DFT results

SbFeO2F2 (#15), -1% biaxial strain in the (100) plane by LDA => maximum site-projected spin moment 4.108 μB
CsBaBr3 (#62) by GGA-PBEsol => formation energy from the elements -2.20 eV per atom
Ta2O5 (#65), +2% uniaxial strain along [010], other dimensions held by CHGNet 0.3.0 (machine-learned potential) => E_strain 5.767 meV/atom, axial stress under uniaxial loading (tensile positive) 6.389 GPa
SiGe (#156) by GGA-PBEsol => formation energy from the elements 0.02 eV per atom
Li2Co6Pd2In3 (P63/mmc) by GGA-PBE => formation energy from the elements 0.01 eV per atom
LiVH4 (#109) by GGA-PBE (remark: not the ground state) => magnetization M 0.33 Bohr magnetons per atom
BaMgOSe (Pm) by SevenNet-l3i5 (machine-learned potential) => average volume per atom 24.2 Å3/atom
Hg2SeTe (#156), +1% uniaxial strain along [11-20] by HSE (remark: doubtful: the gap is so narrow that the bands may be crossed or inverted) => computed lowest direct bandgap 0.053 eV
KI (Fm-3m), at 8 GPa by r²SCAN => average volume per atom 32.9 Å3/atom; vs experimental value: KI (Fm-3m) at ambient pressure: volume 43.78 Å³/atom (diffraction)
ScNbO4 (#65), -0.75% uniaxial strain along [100] by GGA-PBE => first-shell Nb bond distance (max.) 2.032 Å, average lateral strain 0.109 %
t-LaVO4, +2% biaxial strain in the (100) plane by GGA-PBEsol => average volume per atom 15.4 Å3/atom; vs experimental value: unstrained LaVO4 (P21/c): volume 13.90 Å³/atom (293 K, diffraction)
Ge2SeTe, atomically thin sheet, -1% uniaxial strain in its plane, at right angles to a shortest lattice vector by PBE0@PBE => computed lowest direct bandgap 1.692 eV